Simulation summary

Calculations on TaPd2 (Immm) (+1.2% biaxial strain in the (001) plane) with r2SCAN yield a lattice parameter along the a axis of 2.908 Å, a b lattice parameter of 3.887 Å, a lattice parameter c of 8.358 Å, a theoretical density of 13.84 g/cm^3, a mean nearest-neighbor separation of 2.777 Å and a shortest center-to-vertex distance in the Ta coordination polyhedron of 2.794 Å. In experiments on TaPd2 (Immm), a = 2.896, b = 3.79, c = 8.397 Å (diffraction, on the paper's own axes).

Calculations on discandium carbide (#164) with LDA (remark: without LO-TO splitting) yield a maximum zone-center phonon frequency (no LO-TO splitting) of 488 cm⁻¹.

Calculations on Si<sub>3</sub>GeSn<sub>2</sub> (#119) (ε<sub>biax</sub> = +1% in the (001) plane) with r2SCANh yield a theoretical E<sub>g</sub> of 0.77 eV.

With MACE-MPA-0 (machine-learned potential), we obtain for LaScPd<sub>2</sub> (#123) a shear modulus (VRH average) of 24.96 GPa, a Young's modulus (Voigt–Reuss–Hill average) of 67.09 GPa, a stiffness matrix element C11 of 96.17 GPa, a stiffness matrix element C12 of 53.89 GPa, a stiffness matrix element C13 of 55.44 GPa and a stiffness matrix element C33 of 127.8 GPa.

Calculations on TaWMo4 (C2/m) with r2SCAN yield a volume per atom of 16.0 Å³ per atom.

With MACE-MPA-0 (machine-learned potential), we obtain for V5Pd (Cmmm) a shear modulus (VRH average) of 60.57 GPa, a Young's modulus (Voigt–Reuss–Hill average) of 163.8 GPa, a polycrystalline Poisson's ratio ν (Hill average) of 0.352, a polycrystalline longitudinal sound velocity of 6.011 km/s, a S-wave velocity of the polycrystalline material of 2.871 km/s and a Debye temperature from elastic wave velocities of 402.7 K.

Calculations on HfSnPtSeS<sub>5</sub> (#1) with BEEF-vdW (remark: doubtful) yield a hole conductivity effective mass (directional harmonic mean) of 0.935 m0.

With WC, we obtain for RuSi (Cmcm) (on the lattice of PtSi) an electronic density of states near the Fermi level (within about 0.2 eV) of 0.948 states/eV per atom and a ⟨v<sub>F</sub>⟩ of 3.715 10⁵ m/s.